First-principles data

| crystal | symmetry | system | expt. | method | result |
|---|---|---|---|---|---|
| Ga₂AlIn₂Sb₅ | R3m, #160 | - | - | HISS | calculated band gap 0.85 eV |
| CaP₂N₄ | Cc, #9 | - | - | DD-RSH-CAM | calculated band gap 6.17 eV |
| magnesium germanium nitride | R3m, #160 | -0.5% [0001] uniaxial strain | MgGeN2 (Pna21): band gap 4.28 eV (film, optical transmittance) | HSE | calculated band gap 1.52 eV |
| AsP | P3̄m1, #164 | - | - | r2SCAN+D3(BJ) | electronic density of states near the Fermi level (within about 0.2 eV) 0.110 states/eV per atom |